TaPt in P4/mmm, tetragonal / r2SCAN / K_0 267 GPa
TiGeO3 in R-3 / r2SCAN / K_0 37 GPa
Ge4Se in Cmcm / r2SCAN+rVV10 / K_0 47 GPa
HoCuIn in P-62m / r2SCAN / K_0 86 GPa
Pr₃CBr₅ in C2/m, monoclinic / r2SCAN+rVV10 / K_0 30 GPa
Sc₁₇Zr₁₈Mo in P312, trigonal / PBEsol / K_0 79 GPa
NaPd3AsP5 in C2/c / PBEsol / K_0 102 GPa
MgRu₈Ga₂₃ in C2/m, monoclinic / r2SCAN / K_0 119 GPa
Lu₃BiS₆ in P2₁/m, monoclinic / r2SCAN+rVV10 / K_0 39 GPa
Hf₃Pb₂C₂ in C2/m, monoclinic / r2SCAN / K_0 82 GPa
C40 tantalum disilicide in P6₂22, hexagonal / r2SCAN / K_0 196 GPa; vs experiment: bulk modulus 192.5 GPa (295 K, resonant ultrasound spectroscopy)
Cs12HfSiTe2F16 in Cmmm / r2SCAN+rVV10 / K_0 24 GPa
PdAl₂ in Fm3̄m, cubic / r2SCAN / K_0 121 GPa
RaH2 in Fm-3m / r2SCAN / K_0 26 GPa
GeO(SO₄) in C2/c, monoclinic / r2SCAN / K_0 100 GPa
B₄ON₃F in Pnma, orthorhombic / r2SCAN+rVV10 / K_0 65 GPa
GaSbO4 in I41md / r2SCAN+rVV10 / K_0 220 GPa
LiCu₂O₄ in Fd3̄m, cubic / r2SCAN / K_0 130 GPa
Ga4AlN5 in I-4 / r2SCAN+rVV10 / K_0 203 GPa
Ca₂Mg(CN₂)₃ in R3̄c, rhombohedral / r2SCAN+rVV10 / K_0 87 GPa
cubic CeP₂O₇ / r2SCAN+U / K_0 102 GPa
K₂PbSi₃O₉ in P6₃/m, hexagonal / r2SCAN / K_0 72 GPa
silicon mononitride (SiN) in P6₃/mmc, hexagonal / r2SCAN / K_0 84 GPa
Cs2MgTiO4 in Pca21 / r2SCAN+rVV10 / K_0 57 GPa
cubic BaFeO₃ in Pm3̄m, cubic / r2SCAN / K_0 162 GPa; vs experiment: bulk modulus 120 GPa (powder X-ray diffraction in a diamond-anvil cell to 50 GPa)
Sr6YPd17 in R3m / r2SCAN / K_0 90 GPa
CaHfAs₂ in R3̄m, rhombohedral / r2SCAN / K_0 78 GPa
Ba₂Ru₃O₁₀ in C2/m, monoclinic / r2SCAN / K_0 116 GPa
Al₅GeP₄ in R3m, rhombohedral / PBEsol / K_0 80 GPa
Sc₂Hf₃N₆ in C2/m, monoclinic / r2SCAN / K_0 202 GPa
NaMoAs in P21/m / r2SCAN+rVV10 / K_0 45 GPa
TiTcSb in F-43m / r2SCAN / K_0 140 GPa